Computed values

Q: What does PW91 give for InCu3O2 in R-3m, #166 (+2.4% (0001) biaxial strain)?
A: The computed E_gap is 0.00 eV.

Q: What does PET-OMAD-S (machine-learned potential) give for V4InC3 in P63/mmc, #194 (+1.5% (0001) biaxial strain)?
A: The E_strain is 5.151 meV per atom and the mean biaxial stress (tension positive) is 4.971 GPa.

Task: estimate the r²SCAN+rVV10 result for rock-salt ScN in Fm-3m.
Answer: average volume per atom 11.3 Å^3/atom
Measurements on it find a volume of 10.94 Å³/atom (diffraction).

Q: What does Stillinger-Weber (force field) give for Zn4SSe2Te in P3m1, #156?
A: The compression modulus is 85 GPa.

Task: estimate the rev-vdW-DF2 result for Ge3Si in P3m1 (remark: without LO-TO splitting).
Answer: ω_max(Γ) 382 cm^-1

Q: What does r²SCAN give for Th2CeO6 in Immm, #71 (ε_[001] = +1.6%, uniaxial)?
A: The unit-cell edge length a is 3.896 Å, the unit-cell parameter b is 5.535 Å, the cell length c is 11.96 Å, the density is 9.014 g cm⁻³, the mean NN distance is 2.392 Å and the shortest Ce–neighbor distance in the first coordination shell is 2.377 Å.

Q: What does PET-MAD-S 1.6 (machine-learned potential) give for AlBAs2 in Cm, #8?
A: The E_f is 0.06 eV/atom.

Q: What does PBE+D3(BJ) give for GaBP2 in P-4m2, #115 (remark: doubtful: the gap is so narrow that the bands may be inverted)?
A: The directionally averaged hole effective mass (harmonic mean) is 0.241 m0.

Task: estimate the PET-OMAD-S (machine-learned potential) result for TiTa2NbN4 in P2/m (at 6 GPa).
Answer: average volume per atom 10.0 Å^3/atom

Task: estimate the GGA-PBE result for Cr3Ni9Ga4 in Pm-3m, #221.
Answer: unit-cell edge length a 5.774 Å

Q: What does GGA-PBEsol give for CrCoF2Cl2 in Cmmm, #65?
A: The E_f is -1.43 eV/atom.

Task: estimate the PET-OMAD-S+D3(BJ) (machine-learned potential) result for Ge3Hf3N8 in P-6.
Answer: G_VRH 34.55 GPa, polycrystalline Young's modulus (Hill) 95.24 GPa, elastic stiffness c11 162.1 GPa, elastic stiffness c12 120.3 GPa, elastic stiffness c13 83.81 GPa and elastic stiffness c33 287.2 GPa

Task: estimate the GGA-PBE result for Ga3AlN4 in Pmc21, #26 (ε_[100] = -1.5%, uniaxial).
Answer: E_strain 2.434 meV per atom and applied uniaxial stress (σ > 0 for tension) -4.442 GPa

Task: estimate the SevenNet-l3i5+D3(BJ) (machine-learned potential) result for Li2NiMn3O8 in R-3m, #166 (+0.5% (0001) biaxial strain) (remark: not the ground state).
Answer: average volume per atom 10.1 Å^3/atom

Q: What does WC give for Cs5Sr2As3 in I4/mmm, #139 (+1.5% biaxial strain parallel to (100), zero out-of-plane strain)?
A: The computed minimum direct band gap is 0.274 eV.

Q: What does GW (G0W0@PBE) give for CuAu-ordered GaAlN2 in P-4m2?
A: The computed E_gap is 4.09 eV.

Q: What does PBE+U give for GeZrO4 in Cmmm, #65?
A: The average electron effective mass is 0.32 m0.

Q: What does GW (G0W0@PBE) give for SrPbSiGeO6 in Pmmm, #47 (+1.5% (001) biaxial strain)?
A: The computed E_gap is 2.04 eV.

Q: What does PET-OMAD-S (machine-learned potential) give for In4Al2P3As3 in Pmm2, #25?
A: The E_f is -0.28 eV/atom.

Q: What does GGA-PBE give for BaNiTl4 in Pmma, #51?
A: The maximum local spin moment is 0.000 μB.

Task: estimate the PBE+U result for MnGaTaO5 in C2/c, #15.
Answer: E_f -2.64 eV/atom

Q: What does RPBE give for Si2GeO6 in C2, #5 (remark: doubtful)?
A: The directionally averaged hole effective mass (harmonic mean) is 3.506 m0.

Task: estimate the TPSS result for an atomically thin sheet of SiPH6F.
Answer: computed minimum direct band gap 5.258 eV

Q: What does LDA give for CdPO3 in R3, #146 (ε_[0001] = +1.2%, uniaxial)?
A: The average electron effective mass is 1.52 m0.

Q: What does WC give for Sn5S4Se6 in P-3m1, #164 (remark: doubtful: it includes the strain energy of another functional's geometry)?
A: The E_f is -0.36 eV/atom.

Task: estimate the PBE+D3(BJ) result for gray selenium (Se) (-3.6% (10-10) biaxial strain) (remark: doubtful).
Answer: ε(0) 24.8
Experiment gives unstrained Se (hexagonal (grey, metallic), P3121) a static permittivity of 8.5 (at 3.3 cm wavelength).

Task: estimate the GGA-PBEsol result for cubic BaTiO3 in Pm-3m.
Answer: density 6.122 g cm⁻³, mean NN distance 2.157 Å, unit-cell edge length a 3.984 Å and ⟨d⟩ from the Ti site to its 6 NNs 1.992 Å
Measurements on it find a density of 6.02 g/cm³ (cubic) and a = 3.98 Å (E2_1 (perovskite type)).

Q: What does GGA-PBE give for Nb4CrGe3 in I4/mcm, #140?
A: The total magnetic moment per atom is 0.00 μB per atom.

Q: What does GGA-PBEsol give for K2Hg2BiSb in P-6m2, #187 (under an applied pressure of 3 GPa) (remark: doubtful)?
A: The cell length c is 8.921 Å.

Task: estimate the HSE result for vacancy-ordered double perovskite Rb2TiCl6.
Answer: computed E_gap 3.53 eV

Q: What does GGA-PBEsol give for Ti4HfCN4 in R3m, #160 (-2.25% (0001) biaxial strain)?
A: The DOS within ~0.2 eV of EF is 0.342 states/eV per atom, the E_strain is 17.54 meV per atom and the mean biaxial stress (tension positive) is -12.99 GPa.

Task: estimate the GGA-PBEsol result for Sn3Se2Te in P-3m1 (+0.75% biaxial strain in the (0001) plane).
Answer: E_strain 0.586 meV per atom and mean biaxial stress (tension positive) 0.534 GPa